Computed values

According to r²SCAN+rVV10, C<sub>16</sub>H<sub>12</sub>N<sub>2</sub>O<sub>8</sub>PtS<sub>4</sub> (space group P-1) has an atomic volume of 11.0 Å3/atom. Experimentally, it has a volume of 11.49 Å³/atom (173 K, diffraction).

At the rev-vdW-DF2 level, WOBr2I2 (space group P-1) shows an atomic volume of 28.3 Å3/atom.

At the HSE06 level, In2Au4SbBi (space group Cmme) (remark: doubtful: it includes the strain energy of another functional's geometry) shows a total energy with respect to the Fmmm-ordered phase of 11.61 meV/atom.

According to SevenNet-l3i5+D3(BJ) (machine-learned potential), CO<sub>2</sub> (space group Pa-3) has a frequency of the lowest Γ-point optical mode (negative values denote imaginary frequencies) of 51.08 1/cm.

At the AM05 level, Cd5Cu (space group P4/mmm) shows a frequency of the lowest Γ-point optical mode (negative values denote imaginary frequencies) of 21.27 1/cm.

According to r²SCAN, Pt2Cu3Ga2 (space group R3m) (on the lattice of Pt2Cu3Al2) has a mean nearest-neighbour distance of 2.590 Å and an average distance from the Ga site to its 12 nearest neighbors of 2.676 Å.

At the r²SCAN level, Cu<sub>2</sub>Co<sub>5</sub> (space group Immm) shows a lattice parameter along the a axis of 2.464 Å, a cell length b of 3.599 Å, a lattice parameter c of 17.34 Å, a ρ of 9.112 g/cm^3 and a mean nearest-neighbour distance of 2.457 Å.

According to PBEsol, Cd<sub>5</sub>OSe<sub>4</sub> (space group I-4m2) has a B<sub>0</sub> of 58 GPa.

According to r²SCAN, FeMn<sub>5</sub> (space group Amm2) has a ρ of 8.869 g/cm^3, a mean nearest-neighbour distance of 2.426 Å, a lattice parameter along the a axis of 3.946 Å, a cell length b of 2.453 Å, a lattice parameter c of 12.79 Å and an average distance from the Fe site to its 12 nearest neighbors of 2.438 Å.

According to MACE-MPA-0 (machine-learned potential), IrGe<sub>2</sub> (space group Fm-3m) has a frequency of the lowest Γ-point optical mode (negative values denote imaginary frequencies) of 154.0 1/cm.

According to rigid-ion Morse (force field), Ni2SiO4 (space group Fd-3m) (+1% biaxial strain in the (001) plane) has a ΔE vs. the undeformed cell of 2.003 meV/atom and an average in-plane stress (tensile positive) of 3.317 GPa.

According to BEEF-vdW, Be<sub>4</sub>CsAs<sub>3</sub> (space group P4/mmm) has a CBM effective mass of 0.39 m₀.

At the r²SCAN level, Li<sub>2</sub>Si<sub>3</sub>O<sub>7</sub> (space group Pbcm) (-1.6% uniaxial strain along [100]) shows an atomic volume of 11.8 Å3/atom. Measurements on unstrained Li2Si3O7 (Pbcm) find a volume of 11.95 Å³/atom (298 K, diffraction).

According to r²SCAN, WNi5PtCu5 (space group Cm) (at 5 GPa) has a largest Pt–ligand distance in the first coordination shell of 2.617 Å and a volumetric strain of -2.250 %.

According to PBE0, TaScBa<sub>2</sub>O<sub>6</sub> (space group P4/mmm) (-1% uniaxial strain along [001]) has a computed minimum direct band gap of 3.231 eV. Experiment gives unstrained TaScBa2O6 (Fm-3m) a band gap of 4.66 eV (powder, diffuse reflectance).

According to r²SCAN, GaIn4As2Sb3 (space group I-4m2) has a lattice parameter along the a axis of 4.462 Å, a lattice parameter c of 31.32 Å, a ρ of 5.559 g/cm^3, a mean nearest-neighbour distance of 2.705 Å, a shortest Ga–X distance (X in the first shell) of 2.561 Å and a largest Ga–ligand distance in the first coordination shell of 2.561 Å.

At the LDA level, SnIn<sub>3</sub>Ag<sub>12</sub> (space group P4/mmm) (remark: doubtful: it includes the strain energy of another functional's geometry) shows a ΔE<sub>f</sub> of -0.01 eV atom⁻¹.

According to r²SCAN, In2Si2O7 (space group Fd-3m) (+2% biaxial strain in the (001) plane, other dimensions held) has an average in-plane stress (tensile positive) of 11.36 GPa.

At the PBEsol level, ordered CrTa<sub>0.5</sub>Nb<sub>0.5</sub>C<sub>2</sub> (space group P2/m) shows a frequency of the lowest Γ-point optical mode (negative values denote imaginary frequencies) of 83.36 1/cm.

According to r²SCAN, Cr<sub>2</sub>TaB<sub>4</sub> (space group Immm) has a ΔE<sub>f</sub> of -0.48 eV atom⁻¹.

According to PBEsol, orthorhombic MoSrO<sub>3</sub> (+2.25% shear strain between [100] and [001]) has a ΔE vs. the undeformed cell of 2.198 meV/atom and a shear stress of 2.531 GPa.

At the optB88-vdW level, Cu<sub>3</sub>Na<sub>3</sub>P<sub>2</sub>Se<sub>2</sub>S<sub>6</sub> (space group P1) shows a CBM effective mass of 0.31 m₀.

According to r²SCAN, Sn<sub>3</sub>Bi<sub>2</sub>P<sub>6</sub> (space group R3m) has an atomic volume of 22.6 Å3/atom.

According to r²SCAN, MoWCoNi2Si4 (space group C2) has a shortest Co–X distance (X in the first shell) of 2.282 Å and a largest Co–ligand distance in the first coordination shell of 2.540 Å.

At the PBEsol+D3 level, C<sub>6</sub>H<sub>28</sub>N<sub>6</sub>S<sub>6</sub>Si<sub>2</sub> (space group P-1) (remark: doubtful: it includes the strain energy of another functional's geometry) shows a ΔE<sub>f</sub> of -0.40 eV atom⁻¹.

According to HSE06, CoCdMgAs<sub>2</sub>O<sub>8</sub> (space group P1) (+0.8% biaxial strain in the (001) plane) has a net magnetic moment μ of 0.23 μB/atom.

At the PBEsol level, Co<sub>8</sub>RhPt (space group P4/m) (+3% biaxial strain in the (001) plane) shows a density of states within about 0.2 eV of the Fermi energy of 1.229 states/eV per atom, an electron spin polarization in an energy window around E<sub>F</sub> of -65.31 %, a max. atomic spin moment m<sub>s</sub> of 1.707 μB and an average in-plane stress (tensile positive) of 6.373 GPa.

According to HSE06, Ni<sub>9</sub>GeSb<sub>2</sub> (space group P4/mmm) (-3% uniaxial strain along [001]) has a computed E<sub>gap</sub> of 0.00 eV.

At the TPSS level, MnMg<sub>6</sub>As<sub>2</sub> (space group P-62m) shows a net magnetic moment μ of 0.42 μB/atom.

According to BEEF-vdW, ordered In<sub>0.875</sub>Ga<sub>0.125</sub>Se<sub>0.5</sub>S<sub>0.5</sub> (space group P3m1) (-0.75% uniaxial strain along [0001]) has a computed E<sub>gap</sub> of 0.73 eV.

According to r²SCAN, IrRuMo4WTa (space group Pmm2, No. 25) has an atomic volume of 15.6 Å3/atom.

At the PBEsol level, Zn<sub>2</sub>GeO<sub>4</sub> (space group I-42d) shows a B<sub>0</sub> of 110 GPa. When Zn2GeO4 (R-3) is measured, the bulk modulus is 117.8 GPa (powder, 295 K, synchrotron X-ray diffraction in a diamond anvil cell).